[LAK] Ca2ScVO6 (I4/m) (remark: doubtful: it includes the strain energy of another functional's geometry): formation energy = -3.26 eV per atom
[DFT (PBEsol)] CdCoO2 (R-3m): formation energy = -0.73 eV per atom
[PBE+D3(BJ)] δ-AuSn (remark: doubtful: it includes the strain energy of another functional's geometry): formation energy = -0.18 eV per atom; vs observed: formation enthalpy = -30.5 kJ/mol (at 273 K, by metal solution calorimetry)
[r2SCAN meta-GGA] PbSnSSe (R3m) (remark: doubtful: it includes the strain energy of another functional's geometry): formation energy = -0.54 eV per atom
[rSCAN] Al4As3P (P-43m) (remark: doubtful: it includes the strain energy of another functional's geometry): formation energy = -0.67 eV per atom
[r2SCAN+D3(BJ)] GeSSe (P3m1), sheet, 1-layer: formation energy = -0.19 eV per atom
[DFT (PBE)] BaSr3In2Ta2O12 (I4mm): formation energy = -2.60 eV per atom
[PET-OMat-S (machine-learned potential)] ScIn2GaN4 (Cmmm) (remark: doubtful: the cell's symmetry or starting geometry may have kept it from a lower structure): formation energy = -0.29 eV per atom
[SevenNet-l3i5 (machine-learned potential)] Cr2AlAs (P21): formation energy = -0.08 eV per atom
[PET-OMat-S+D3(BJ) (machine-learned potential)] HfGe3Si2N8 (Pm): formation energy = -0.70 eV per atom
[DFT (PBE)] Nb3O8 (Cmmm): formation energy = -2.47 eV per atom
[DFT-LDA] ScZnInO4 (R3m) (remark: doubtful: it includes the strain energy of another functional's geometry): formation energy = -2.43 eV per atom
[DFT (PBE)] SnGeSb2SeTe4 (Cm): formation energy = -0.13 eV per atom
[DFT (PBE)] Li2TaNbO6 (R3) (remark: doubtful: it includes the strain energy of another functional's geometry): formation energy = -2.63 eV per atom
[r2SCAN meta-GGA] La2Si3O9 (P63/m) (remark: doubtful: it includes the strain energy of another functional's geometry): formation energy = -3.38 eV per atom
[PET-MAD-S 1.6 (machine-learned potential)] InGaS3 (R32): formation energy = -0.69 eV per atom
[DFT (PBE)] Sc2GaAlO6 (R3): formation energy = -2.90 eV per atom
[rVV10] KZnBi (P4/nmm) (remark: doubtful: it includes the strain energy of another functional's geometry): formation energy = -0.27 eV per atom
[DFT-LDA] NaLiH4O2Cl2 (Cmcm) (remark: doubtful: it includes the strain energy of another functional's geometry): formation energy = -1.54 eV per atom
[r2SCAN+rVV10] Sb2STe2 (R3m): formation energy = -0.16 eV per atom
[DFT (PBEsol)] BaSb2O6 (P-31m): formation energy = -1.96 eV per atom
[r2SCAN meta-GGA] CaCu5-type LaNi5 (remark: doubtful: it includes the strain energy of another functional's geometry): formation energy = -0.25 eV per atom; vs observed: formation enthalpy = -159 kJ/mol (298 K, aluminium solution calorimetry)
[r2SCAN+SOC] WC-type NbN (P-6m2) (remark: doubtful: it includes the strain energy of another functional's geometry): formation energy = -1.33 eV per atom; vs observed: NbN (phase not stated): formation enthalpy = -246.7 kJ/mol, or -1.278 eV/atom (298 K)
[PBE+D3(BJ)] Ga2Al3InP4As2 (Cm) (remark: doubtful: it includes the strain energy of another functional's geometry): formation energy = -0.43 eV per atom
[r2SCAN meta-GGA] Pt2Si (P-62m): formation energy = -0.64 eV per atom; vs observed: Pt2Si (I4/mmm): formation enthalpy = -213 kJ/mol (298 K)
[DFT (PBEsol)] Ru2Ni3PtAl6 (Cm): formation energy = -0.75 eV per atom
[DFT (PBEsol)] CsRbPdCl6 (F-43m): formation energy = -1.27 eV per atom
[r2SCAN+D3(BJ)-ATM] TiSnS2Se2 (Pm): formation energy = -0.91 eV per atom
[DFT-LDA] Li2Mo6P3Cl3 (Pm) (remark: doubtful: it includes the strain energy of another functional's geometry): formation energy = -0.47 eV per atom
[MACE-MPA-0 (machine-learned potential)] In4PAs3 (Pm): formation energy = -0.25 eV per atom
[DFT-LDA] Li4NI (R-3m) (remark: doubtful: it includes the strain energy of another functional's geometry): formation energy = -0.83 eV per atom
[DFT (PBE)] Al3Se2S, sheet: formation energy = -0.77 eV per atom